When KNbO3 (space group Pm-3m) (+2% biaxial strain in the (001) plane, other dimensions held) is calculated with GW (G₀W₀@LDA), the theoretical lowest direct band-gap energy E_dir is 3.165 eV.
When TiSi₃O₈ (space group C2/m) is calculated with PBEsol+U, the theoretical lowest direct band-gap energy E_dir is 2.162 eV.
When ordered Al₀.₇₅Ga₀.₂₅P (space group P4̄3m) ((111)-plane biaxial strain: -0.8%) is calculated with PBE, the theoretical lowest direct band-gap energy E_dir is 1.582 eV.
We ran PBE0@PBE on ordered WSe₀.₂₅S₁.₇₅ (space group Cm) and found that its theoretical lowest direct band-gap energy E_dir is 2.712 eV.
In experiments on Si (Fd-3m), the smallest direct gap is 3.29 eV (at 300 K, by electroreflectance, on a single crystal). When hexagonal diamond Si (space group P6₃/mmc) (uniaxially strained by +2.4% along [0001], zero transverse strain) is calculated with LDA, the theoretical lowest direct band-gap energy E_dir is 1.151 eV.
Experimentally, BP (F-43m) has a smallest direct gap of 4.25 eV (film, photo- and electroreflectance). When cubic BP ([111] axis strained uniaxially by +1.5%) is calculated with HSE06@PBE, the theoretical lowest direct band-gap energy E_dir is 4.027 eV.
When La4LuSc3O12 (space group P-1) (+1% uniaxial strain along [001]) is calculated with PBEsol, the theoretical lowest direct band-gap energy E_dir is 3.796 eV.
When a 2D sheet of ordered W₀.₅Mo₀.₅O₃ is calculated with HSE06, the theoretical lowest direct band-gap energy E_dir is 3.371 eV.
We ran r2SCAN on ordered Ge₀.₃₇₅Si₀.₆₂₅ (space group Amm2) and found that its theoretical lowest direct band-gap energy E_dir is 0.810 eV.
When ordered Hf₀.₅Zr₀.₅O₂ (space group P4̄m2) is calculated with AM05, the theoretical lowest direct band-gap energy E_dir is 4.261 eV.
When Ba₂SrZr₂SnO₉ (space group P3m1) (ε_biax = +2% in the (0001) plane, all other strains zero) is calculated with PBE, the theoretical lowest direct band-gap energy E_dir is 3.850 eV.
When thortveitite-type Mg2As2O7 (space group C2/m) (-1.5% biaxial strain in the (010) plane) is calculated with PBE0@PBE, the theoretical lowest direct band-gap energy E_dir is 5.904 eV.
We ran HSE06@PBE on a sheet of HgI2 and found that its theoretical lowest direct band-gap energy E_dir is 2.823 eV.
When In2GaPAs2 (space group I-4m2) is calculated with r²SCAN+D3(BJ), the theoretical lowest direct band-gap energy E_dir is 0.287 eV.
We ran PBE on Pd₃Nb₂Se₈ (space group Pbam) ((010)-plane biaxial strain: -3.6%) and found that its theoretical lowest direct band-gap energy E_dir is 0.206 eV.
In experiments on Ga0.5Al1.5O3 (alloy, R-3c), the band gap is 7.88 eV (film, XPS energy-loss onset). When ordered Ga₀.₅Al₁.₅O₃ (space group R3̄) ((0001)-plane biaxial strain: +2%) is calculated with GW (G₀W₀@PBE), the theoretical lowest direct band-gap energy E_dir is 6.975 eV.
When a 2D sheet of AsSbS₃ is calculated with WC, the theoretical lowest direct band-gap energy E_dir is 1.114 eV.
When ordered Ge₀.₇₅Si₀.₂₅ (space group P3m1) is calculated with PBE0, the theoretical lowest direct band-gap energy E_dir is 1.391 eV.
We ran GFN1-xTB (tight binding) on W2SSe3 (space group P-3m1) and found that its theoretical lowest direct band-gap energy E_dir is 1.132 eV.
Measurements on BN (hexagonal (layered), P63/mmc) find a smallest direct gap of 6.42 eV (film, 300 K, photocurrent excitation spectroscopy). When BN (space group F4̄3m) is calculated with PBE0@PBE, the theoretical lowest direct band-gap energy E_dir is 11.33 eV.
When a 2D sheet of Sb₂Te₃ (under an in-plane biaxial strain of -1%) is calculated with revPBE+SOC, the theoretical lowest direct band-gap energy E_dir is 0.759 eV.
Measurements on Al0.5In0.5N (alloy, wurtzite, P63mc) find an optical gap of 2.56 eV (film, sputtered on sapphire, degenerate n-type 10^20-10^21 cm-3, Burstein-Moss shifted). We ran B3PW91 on ordered Al₀.₅In₀.₅N (space group P6̄m2) and found that its theoretical lowest direct band-gap energy E_dir is 1.371 eV.
In experiments on unstrained CdCl2 (R-3m), the band gap is 6.4 eV (single crystal, near-normal-incidence reflectance). We ran HSE06 on CdCl₂ (space group R3̄m) ((0001)-plane biaxial strain: -0.75%) and found that its theoretical lowest direct band-gap energy E_dir is 4.789 eV.
We ran PBE+D3(BJ) on HgCdZnTe₃ (space group P3m1) (remark: doubtful: the gap is so narrow that the bands may be crossed or inverted) and found that its theoretical lowest direct band-gap energy E_dir is 0.119 eV.
Measurements on La2O3 (C-form, Ia-3) find an optical gap of 5.6 eV (film, onset of strong absorption, UV absorption edge). We ran PBE on A-La₂O₃ ((0001)-plane biaxial strain: -2.4%) and found that its theoretical lowest direct band-gap energy E_dir is 3.987 eV.
When KCa4AsO3 (space group P-6m2) is calculated with RPBE, the theoretical lowest direct band-gap energy E_dir is 1.752 eV.
Measurements on SiO2 (P42/mnm) find an optical gap of 8.75 eV (single crystal, 290 K, optical absorption threshold). When coesite (SiO2) (space group C2/c) is calculated with B3LYP, the theoretical lowest direct band-gap energy E_dir is 8.026 eV.
We ran PBEsol on Na₃OCl (space group Pm3̄m) and found that its theoretical lowest direct band-gap energy E_dir is 2.136 eV.
When ZrGe₂SiO₈ (space group Cmmm) ((001)-plane biaxial strain: -1.6%) is calculated with HSE06@PBE, the theoretical lowest direct band-gap energy E_dir is 4.135 eV.
When CuInPI (space group I212121) (+1.5% shear strain between [010] and [001]) is calculated with HSE06 (remark: doubtful: the step to a band edge, which was taken from another method's bands, may not hold here), the theoretical lowest direct band-gap energy E_dir is 1.100 eV.
We ran PBE0 on InB₃P₄ (space group P4̄3m) and found that its theoretical lowest direct band-gap energy E_dir is 1.418 eV.
We ran PBE on a 2D sheet of PbSnO₂ (under an in-plane biaxial strain of +4%) and found that its theoretical lowest direct band-gap energy E_dir is 2.046 eV.